crystal  space group  system  measured  theory  computed VBM–CBM gap [eV]
WC-type ruthenium monoboride  -  under biaxial strain of +3.6% in the (11-20) plane  -  HSE  0.0
HfTa2TiN2  Pm, monoclinic  -  -  HSE  0.0
In2MnZnF6  Fm-3m  +1% biaxial strain in the (110) plane  -  HSE  3.8
H2HgNCl  Pmma  -1% uniaxial strain along [010]  -  HSE06+D3  3.9
Ca6AgAuAl4  I4/mmm, tetragonal  -  -  HSEsol  0.0
ZrGaAl  P4/nmm  -  -  HSE  0.0
BaPbBiTaO6  Cm, monoclinic  -  -  GW (G₀W₀@HSE06)  3.2
Na2PbSnCl6  R3, rhombohedral  -  -  optB88-vdW  3.4
KYSe2  P-3m1, trigonal  -  -  GGA-PBEsol  1.8
η-Mn3N2  I4/mmm  +3% biaxial strain in the (001) plane, other dimensions held  -  PBEsol+DMFT  0.0
B3 aluminum monophosphide  -  [111] axis strained uniaxially by +3.6%  unstrained AlP (F-43m): band gap = 2.45 eV (300 K, indirect absorption edge)  HSE  2.2
TaNbSi  Fmmm, orthorhombic  -  -  HSE  0.0
Tl2SrPbBr6  R3, rhombohedral  -  -  HSE  4.3
GaAl2P3  P3m1, trigonal  pressure: 8 GPa  -  GGA-PBEsol  1.3
Ca2IrPt3  R-3m  -  -  r²SCAN  0.0
Sr2AuAl  R3m, rhombohedral  constrained to the Sr2PdAl lattice  -  HSE  0.0
Ti3MoRu2  P4/mmm, tetragonal  constrained to the Zr3MoRu2 lattice  -  HSE  0.0
Al3B2P3As2  R3m, rhombohedral  -  -  HSE  1.1
In2TeS  Pmn2_1, orthorhombic  +2% strain along the [001] axis, no transverse cell relaxation  -  B3LYP  2.0
YCoSi  P4/nmm, tetragonal  -  -  revTPSS  0.0
LaPtI  P-3m1, trigonal  -  -  HSE06+D3  1.4
CsLuO2  P6_3/mmc, hexagonal  -  -  RS-DDH  4.6
TiPdPtTe3Se3  R3  -  -  HSE12  0.6
CsMgZn3Bi3  Pmm2  -  -  HSE  0.0